Calculated properties

Compound	Symmetry	System	Method	Remark	Result	measured
InGaPSb	R3m	(11-20)-oriented surface, 4.2 Å film	PBEsol	-	electron affinity 3.74 eV	-
CoAg	P63/mmc	(10-10) surface, 4.6 Å film	PBEsol	-	work function 4.77 eV	-
CoPtAuCu	Pmm2	(110)-oriented surface, 8.9 Å film	PBEsol	-	net magnetic moment 0.57 μB per atom	-
CuGaSeTe	Cc	-	PBE	-	lowest optical phonon at the zone centre (negative if imaginary) 58.94 cm⁻¹	-
ScGe2SbSe5	P3m1	-	rev-vdW-DF2	-	lattice constant a 3.954 Å; lattice constant c 15.95 Å; density 5.434 g/cm³; mean distance to the nearest neighbour 2.737 Å; mean spacing of the layers 15.95 Å	-
CeS	Fm-3m	-	WC	-	mean Fermi velocity 1.675 10⁵ m/s	-
1T-PtSSe	-	two-dimensional crystal, 1 layer	r2SCAN	doubtful	ionization potential 6.64 eV	-
RuCo3Ni2	Pmmm	(110)-oriented surface, 4.1 Å film	PBEsol	-	work function 5.17 eV	-
MgAl	-	slab model of the (11-20) surface, about 9 Å thick ({110} on the underlying cubic axes), with Pb for the outermost Mg	PBE	-	work function 3.76 eV	-
2H-MoSSe	P63mc	-	HSE06	-	theoretical widest gap near the Fermi level 1.335 eV; theoretical gap between filled and empty levels 1.335 eV	MoSSe (Janus 1H monolayer, P3m1): optical gap = 1.75 eV (monolayer, 77 K, photoluminescence)
GaAl2P3	P3m1	-	PBEsol	-	lattice constant a 3.861 Å; lattice constant c 9.456 Å; density 2.946 g/cm³; mean distance to the nearest neighbour 2.363 Å; shortest distance between two atoms 2.359 Å	-
La4Sn2Pb	I-42d	-	MACE-MPA-0 (machine-learned potential)	-	shear modulus (Hill average) 23.22 GPa; Young's modulus (Hill average) 57.35 GPa; highest zone-centre vibration of the computed cell 109.1 cm⁻¹; energy of mixing from La4Pb3 and La4Sn3 in the I-43d structure 0.134 meV/atom; Poisson's ratio (Hill average) 0.235; longitudinal speed of sound in a polycrystal 3.094 km/s	-
TaNbO5	Pmn2_1	(100)-oriented surface, 9.6 Å film	PBE	-	electron affinity 4.10 eV	-
GaAlSe3	Cc	(010)-oriented surface, 6.8 Å film	PBE	-	surface energy 0.10 J/m²	-
Rh2S3	R-3c	(0001) surface, 7.9 Å film	PBE	-	surface energy 0.98 J/m²	-
Hf3SnSi2Ge2O16	Pmm2	-	vdW-DF-cx	-	mean electron effective mass 0.38 electron masses	-
Sr2ZrTiO6	I4/m	(100)-oriented surface, 11.1 Å film	LDA+U	-	theoretical smallest direct gap 3.373 eV	-
MoSeTe	Pmn2_1	two-dimensional crystal, 2 layers	PBE+D3(BJ)	doubtful	work function 4.32 eV	-
Mn3Pt	P6_3/mmc	-	PBEsol	-	volume 11.5 Å³ per atom	Mn3Pt (Pm-3m): volume = 14.08 Å³/atom (diffraction)
θ-Al2Cu	I4/mcm	(101) surface, 9.4 Å film	PBEsol	-	work function 4.56 eV	-
MnCrAl2O4Cl4	Fmm2	sheet, 2 layers	vdW-DF-cx	doubtful	ionization potential 6.12 eV	-
Fe2CoNi	P4/mmm	(110)-oriented surface, 6.1 Å film	BLYP	-	theoretical band gap 0.00 eV	-
NaYAsBr	R3m	(11-20)-oriented surface, 12.4 Å film	PET-OMat-S (machine-learned potential)	-	surface energy 0.59 J/m²	-
LaRhSi3	I4mm	-	rVV10	-	density of states within about 0.2 eV of the Fermi level 0.354 states/eV per atom	-